Simulation summary

| Compound | Symmetry | Case | Method | Remark | Result | experimental value |
|---|---|---|---|---|---|---|
| La$_{7}$Al$_{8}$ThO$_{24}$ | R32 | - | r2SCAN | - | density 6.89 g/cm³; energy above competing phases 41 meV/atom; cohesive energy 6.84 eV/atom; states at Fermi level 0.11 per eV per atom | - |
| orthorhombic NdCoO$_{3}$ | - | - | DD-r2SCANH | 4f levels left out | excess of the least direct gap over the band gap by DD-r2SCANH 0.00 eV | - |
| Pt$_{2}$Ti$_{4}$N$_{3}$(01$\bar{1}$3) surface | P$\bar{3}$m1 | - | PBEsol | - | work function 3.8 eV | - |
| Y2ZrN3 | P63/mmc | - | r2SCAN | - | volume 14 Å³/atom | - |
| HgGaO$_{2}$ | P$\bar{1}$ | - | r2SCAN | - | volume 13 Å³/atom | - |
| Ba$_{2}$FeO$_{4}$ | I4/mmm | - | r2SCAN | - | bulk modulus 99 GPa | - |
| Ag$_{2}$CrO$_{2}$ | P$\bar{3}$m1 | - | r2SCAN | - | net magnetic moment 0.6 μB/atom | - |
| TiF$_{4}$(11$\bar{1}$) surface | P1 | - | r2SCAN+U+rVV10 | - | surface energy 0.3 J/m2 | - |
| Rb3AuSe2 | R-3c | - | r2SCAN+rVV10 | - | volume 38 Å³/atom | - |
| W$_{4}$ReSi$_{10}$ | I4/m | - | MS2 | - | volume 13 Å³/atom | - |
| Zn$_{12}$As$_{7}$Te$_{2}$ | C2/m | - | r2SCAN | - | net magnetic moment 0.0 μB/atom | - |
| LuTa2C3 | C2/m | - | r2SCAN | - | shear modulus 208 GPa; Young's modulus 495 GPa | - |
| Hg$_{2}$GeTe$_{4}$ | I$\bar{4}$ | copper interstitial | r2SCAN+rVV10 | - | volume that one added Cu atom takes up 19.6 Å³; change of the cell's net moment with one Cu atom added 0.00 μB | - |
| CaPbN | P4/nmm | - | a learned potential, on a structure that the potential relaxed and DFT didn't | - | volume by a learned potential, on a structure that it relaxed and DFT didn't 20.74 Å³ per atom; formation energy by a learned potential, on a structure that it relaxed and DFT didn't -0.450 eV per atom; energy above rivals by a learned potential, on a structure that it relaxed and DFT didn't 67 meV per atom | - |
| Zr5Ge3O16 | I-4 | ion: O, by: vacancy, directions: 1 | a learned potential (on structures that it relaxed and DFT didn't) | - | migration barrier for O by vacancies along the easiest path, by a learned potential 1.94 eV | - |
| ZnH$_{4}$As$_{2}$O$_{8}$ | I$\bar{4}$2d | - | r2SCAN | - | calculated band gap 4.3 eV | - |
| MnBrCl | Pmmn | - | r2SCAN+rVV10 | - | calculated band gap 3.6 eV | - |
| TiV$_{47}$Ga$_{15}$BC$_{16}$(101) surface | P1 | - | r2SCAN | - | surface energy 2.3 J/m2 | - |
| Ta$_{3}$V$_{2}$BeSi$_{3}$ | P6$_{3}$/mcm | - | r2SCAN | - | density 9.95 g/cm³; energy above competing phases 29 meV/atom; cohesive energy 6.27 eV/atom; states at Fermi level 0.42 per eV per atom | - |
| Sr$_{2}$Rh$_{3}$ | R$\bar{3}$m | - | r2SCAN | - | net magnetic moment 0.0 μB/atom | - |
| lanthanum chromium oxide (LaCrO3) | Pnma | - | r2SCAN+U | - | formation energy -3.2 eV/atom | formation enthalpy -1536 kJ/mol (298.15 K, from solid-state cell emf measured at 875-1175 K) |
| YCoGe$_{2}$ | Cmcm | - | r2SCAN | - | bulk modulus 115 GPa | - |
| AlSi$_{10}$C$_{12}$P | P3 | - | r2SCAN | - | density 3.22 g/cm³; energy above competing phases 43 meV/atom; cohesive energy 6.31 eV/atom | - |
| Ag$_{2}$Ge$_{2}$O$_{7}$ | C2/c | - | r2SCAN | - | shear modulus 23 GPa; Young's modulus 61 GPa | - |
| Cs$_{4}$Hf$_{10}$Zr$_{4}$C$_{7}$O$_{14}$(0001) surface | R3 | slab: large | RPBE | - | adsorption energy of CO by RPBE -0.23 eV | - |
| Hf$_{2}$SnO$_{6}$ | Pbcn | - | HSE06 | - | volume 12 Å³/atom | - |
| KAg$_{2}$SbS$_{4}$ | I$\bar{4}$2m | - | an optimally tuned hybrid (PBE-based) | - | tuned share of exact exchange at short range 28.2 %; spread of the Wannier function that it's tuned on 1.98 Å² | - |
| Rh$_{2}$ZnTe(001) surface | I4/mmm | - | r2SCAN | - | surface energy 0.1 J/m2 | - |
| AlTi$_{15}$O$_{32}$ | Fmmm | - | r2SCAN+U | - | bulk modulus 226 GPa | - |
| K$_{3}$C$_{6}$O$_{2}$N$_{8}$H | C2/c | - | r2SCAN | - | density 2.20 g/cm³; energy above competing phases 19 meV/atom; cohesive energy 5.27 eV/atom | - |
| ZnSiSb2 | I-42d | - | HSE06 | - | calculated band gap 1.1 eV | - |
| ordered Cs$_{0.5}$Rb$_{0.5}$F(011) surface | Pnma | - | r2SCAN | - | surface energy 0.2 J/m2 | - |